According to optB86b-vdW, a Cd<sub>Al</sub> center in Heusler TaCo<sub>2</sub>Al (1 in every 8 substituted) (remark: doubtful) has a spin polarization P close to the Fermi level of 3.36 %.

According to SevenNet-l3i5 (machine-learned potential), Pt<sub>4</sub>LiCu<sub>11</sub> (Amm2) (closely spaced dopants) has a defect pairing energy (negative when pairing is favourable) of 0.069 eV.

At the DFT (PBEsol) level, Mn<sub>3</sub>CoIr<sub>2</sub>Si<sub>6</sub> (C2/m) shows an E<sub>f</sub> of -0.53 eV per atom.

At the SOGGA level, the (101) Sr<sub>3</sub>Au<sub>2</sub>Sn surface (P4/mmm) (7.2 Å slab) shows an electronic density of states near the Fermi level (within about 0.2 eV) of 0.460 states/eV per atom.

At the rev-vdW-DF2 level, the (10-11) Au<sub>6</sub>AgSn<sub>8</sub> surface (R-3) (13.1 Å slab) (remark: doubtful) shows an electronic density of states near the Fermi level (within about 0.2 eV) of 0.386 states/eV per atom.

At the optPBE-vdW level, the (010) RbInP surface (C2/m) (10.4 Å slab) shows an electron affinity of 2.52 eV.

According to DFT-LDA, the (101) Ni<sub>5</sub>Cu surface (P4/mmm) (9.6 Å slab) has a net magnetic moment μ of 0.48 Bohr magnetons per atom.

According to LAK, a neutral As-on-Be antisite in SrBeAsH (P4/nmm) (32-atom cell) (remark: doubtful) has a total spin moment m<sub>s</sub> of the cell of 0.259 μ_B and a max. atomic spin moment m<sub>s</sub> of 0.047 μ_B.

At the r2SCAN meta-GGA level, the (10-10) Hf<sub>6</sub>Sn<sub>2</sub>Ge surface (P-62m) (6.5 Å slab) shows an average nearest-neighbor distance of 2.805 Å, a film thickness (nucleus to nucleus) of 4.776 Å and a minimum atomic pair distance r<sub>min</sub> of 2.715 Å.

At the r2SCAN meta-GGA level, the (111) surface of α′-Ag3In (Pm-3m) (9.6 Å film) (remark: doubtful: the k-mesh, or the interpolation on it, may be too coarse) shows an electronic density of states near the Fermi level (within about 0.2 eV) of 0.406 states/eV per atom.

According to r2SCAN meta-GGA, a neutral Br vacancy in Cs2NaAsBr6 (Fm-3m) (30-atom cell) has a total spin moment m<sub>s</sub> of the cell of 1 μ_B and a max. atomic spin moment m<sub>s</sub> of 0.512 μ_B.

At the DFT-LDA level, a two-dimensional structure of InSbS<sub>4</sub> (P2/m) (thickness of 2 layers) shows an electron affinity of 6.22 eV.

According to r2SCAN meta-GGA, a Bi<sub>Nb</sub> center in ilmenite-type LiNbO<sub>3</sub> (R-3) (1 in every 8 substituted) has a unit-cell parameter a of 5.246 Å, a unit cell dimension c of 14.26 Å, an average distance from the dopant site to its 6 nearest neighbors of 2.116 Å and a ΔV<sub>atom</sub>/V<sub>atom</sub> of 1.639 %.

Experimentally, TiNiO3 (R-3) has a volume of 10.11 Å³/atom (diffraction). According to r2SCAN meta-GGA, LiNbO3-type TiNiO<sub>3</sub> (remark: not the ground state) has a cell volume per atom of 10.0 Å³ per atom.

According to r2SCAN+D3(BJ), a neutral Vac<sub>S</sub> center (site 1 of 5) in TiPt<sub>4</sub>S<sub>10</sub> (P-3m1) (45-atom supercell, referenced to the pure elements) has a formation energy E<sub>f</sub> of 2.39 eV.

At the PBEsol+DMFT level, orthorhombic gersdorffite (NiAsS) shows a largest persistent d-electron local moment in the paramagnet of 0.146 μ_B, a maximum equal-time d-shell moment of 1.061 μ_B and a quasiparticle mass enhancement 1/Z of 1.275.

At the HSE12 level, the (100) Li<sub>2</sub>HgSiSe<sub>4</sub> surface (I-42m) (11.4 Å slab) shows a computed minimum vertical band gap of 2.457 eV.

According to LAK, an Y<sub>Bi</sub> center in Bi<sub>2</sub>O<sub>2</sub>Se (I4/mmm) (1 in every 10 substituted) has a computed largest gap near E<sub>F</sub> of 1.457 eV and a computed electronic gap between occupied and empty levels of 1.457 eV.

At the HSE06+BSE level, a sheet of Cu2CrS4 (P-42m) (1 layer) shows a binding energy of the first direct exciton of 1.010 eV and an E<sub>opt</sub> (first bright exciton) of 1.134 eV.

At the DFT-LDA level, the (100) BaAg<sub>2</sub>SiSe<sub>2</sub>Te<sub>2</sub> surface (C2) (14.7 Å slab) (remark: doubtful: the cells may differ in a second way, such as a distortion that only some of them made, so their differences needn't come from the stated change) shows an electron affinity of 4.18 eV.

At the r2SCAN meta-GGA level, a Ga<sub>In</sub> center in ordered In<sub>0.4</sub>Al<sub>0.6</sub>Sb (Cm) (1 in every 6 substituted) shows a unit-cell parameter a of 7.707 Å, a lattice parameter b of 22.27 Å, a unit cell dimension c of 4.449 Å, an average distance from the dopant site to its 4 nearest neighbors of 2.671 Å and a ΔV<sub>atom</sub>/V<sub>atom</sub> of -1.284 %.

At the DFT (PBEsol) level, La<sub>3</sub>Au<sub>3</sub>As<sub>2</sub>PH<sub>3</sub> (R3) shows an arithmetic mean of the Voigt and Reuss shear moduli of 49.50 GPa, a VRH Young's modulus of 125.7 GPa, a maximum zone-centre phonon frequency ω<sub>max</sub> of the modelled cell of 1224 cm-1, an alloy formation enthalpy from the P3m1 parent compounds LaAuAsH and LaAuPH of -2.226 meV/atom, a Poisson's ratio from the Hill-averaged bulk and shear moduli of 0.269 and an aggregate compressional wave velocity V<sub>P</sub> of 4.105 km s⁻¹.

At the r2SCAN+SOC level, the (11-20) MoAlN<sub>2</sub> surface (P3m1) (9.0 Å slab) shows an E<sub>vac</sub> − E<sub>F</sub> of 3.70 eV.

According to r2SCAN meta-GGA, a Cd<sub>In</sub> center in MgHf<sub>4</sub>InC<sub>2</sub> (P-6m2) (1 in every 4 substituted) has a ΔV<sub>atom</sub>/V<sub>atom</sub> of -0.053 %.